PBE0 predicts that Al3GaN4 (P-43m) has a calculated E_gap of 5.36 eV. In experiments on Al0.75Ga0.25N (alloy, wurtzite, P63mc), the band gap is 5.25 eV (film, 300 K, deep-UV photoluminescence).
RS-DDH predicts that CsRbTe (F-43m) has a calculated E_gap of 3.40 eV.
HSE06 hybrid DFT predicts that Cs2YScS4 (P-3m1) has a calculated E_gap of 2.89 eV.
HSE06 hybrid DFT gives RbKScF5 (Pmmm) (lattice fixed to that of RbKAlF5) a calculated E_gap of 9.11 eV.
AM05 predicts that ZnHgSnGeP4 (I-4) has a calculated E_gap of 0.57 eV.
WC gives Cd5HgSSe5 (R3) a calculated E_gap of 0.50 eV.
HSE06 hybrid DFT predicts that Mg4Sn3GeP8 (P1) has a calculated E_gap of 2.16 eV.
HISS predicts that Ta3Mo3Al2C4 (P-3m1) has a calculated E_gap of 0.00 eV.
r²SCAN+SOC predicts that RuRh2Pt (I-4m2) has a calculated E_gap of 0.00 eV.
DD-RSH-CAM gives GaAl2PAs2 (I-4m2) (+2.4% equibiaxial strain in (001)) a calculated E_gap of 1.87 eV.
HSE06 hybrid DFT predicts that Sr2HfS4 (I4/mmm) (lattice fixed to that of Ba2HfS4) has a calculated E_gap of 1.59 eV.
HSE06 hybrid DFT predicts that IrSn2 (Fm-3m) has a calculated E_gap of 0.00 eV. In the lab, IrSn2 (Fm-3m) shows a band gap of 0 eV (a metal, no gap).
HSE06+D3(BJ) gives Hf2TiTe6 (P-3m1) (-1% equibiaxial strain in (0001)) a calculated E_gap of 0.00 eV.
DFT-LDA predicts that Hf3Si2 (P4/mbm) (-3% equibiaxial strain in (110)) has a calculated E_gap of 0.00 eV.
HSE06 hybrid DFT gives Ba3SrHf4O12 (Amm2) a calculated E_gap of 5.33 eV.
DD-r²SCANH gives BaMgS2O8 (P-3m1) a calculated E_gap of 10.08 eV.
HSE06 hybrid DFT gives Cs2PdTe2 (Immm) a calculated E_gap of 1.30 eV.
HSEsol predicts that zinc-blende SiGe (F-43m) (+0.5% uniaxial strain along [110]) has a calculated E_gap of 1.00 eV. Experiment gives Si0.5Ge0.5 (alloy, amorphous) an optical gap of 1.45 eV (film, hydrogenated a-Si,Ge:H, about 50 at.% Ge, glow discharge, Tauc plot).
QSGW predicts that In2GaP3 (P3m1) (-1.5% equibiaxial strain in (0001)) has a calculated E_gap of 1.79 eV.
HSE06 hybrid DFT gives Pd7Co (Fm-3m) a calculated E_gap of 0.00 eV.
HISS gives LaRuSi3 (Fmm2) a calculated E_gap of 0.00 eV. In experiments on LaRuSi3 (I4mm), the band gap is 0 eV (a metal, no gap).
BLYP gives Cu4Ag4Ge (I4/mmm) a calculated E_gap of 0.00 eV.
M08-HX gives Hg5S2Se3 (R3m) a calculated E_gap of 2.18 eV.
HSE06 hybrid DFT predicts that AgInZrSe3 (P21/m) has a calculated E_gap of 1.05 eV.